DFT results

formula, space group, case, theory, theoretical electronic band gap [eV], experiment
Sn2Si3CGe4, R3m, at 6 GPa, rev-vdW-DF2, 0.0, -
ordered GeS0.25Se0.5Te0.25, Pm, +1% uniaxial strain along [100], PBE0@PBE, 1.7, -
ordered Ge0.5Si0.5O2, I-4, "+2.4% biaxial strain in the (110) plane, other dimensions held", PBE0@PBE, 7.4, -
PbAg2O2, C2/c, "-4.5% biaxial strain in the (001) plane, other dimensions held", DFT (r2SCAN), 1.2, -
RbC8, P6/mmm, -1.5% biaxial strain in the (0001) plane, r²SCAN+D3(BJ), 0.0, "unstrained RbC8 (Fddd): band gap 0 eV (a metal, no gap)"
Sn2NF, Pmn21, -3% uniaxial strain along [100], GW (G₀W₀@PBE), 0.3, -
MoTi2NbS8, P-6m2, -1.6% uniaxial strain along [11-20], PBE+D3(BJ), 0.0, -
Cr2S2Se, -, sheet, DFT (PBEsol), 0.0, -
ordered MgS0.5Se0.5, P3m1, at 4 GPa, HSE06@PBE, 4.0, -
Zn3STe2, Cm, -, DFT (PBE), 0.6, -
SbInSe2Te, -, "isolated sheet, on the lattice of SbGaSe2Te", DFT (PBEsol), 0.5, -
hexagonal GaS, -, -, PBE+D4, 1.5, "band gap 2.59 eV (beta polytype, hexagonal, 77 K)"
Ga2AsCl, Pmn21, -2% biaxial strain in the (001) plane, HSE06@PBE, 1.7, -
TiZrMgO5, Amm2, +3% shear strain between [100] and [010], DFT-LDA, 2.9, -
hexagonal Na3Sb, -, -, HSE06@PBE, 1.0, "band gap 1.1 eV (hexagonal, n-type photocathode)"
MgSrOS, R3m, at 16 GPa, DFT (PBEsol), 2.2, -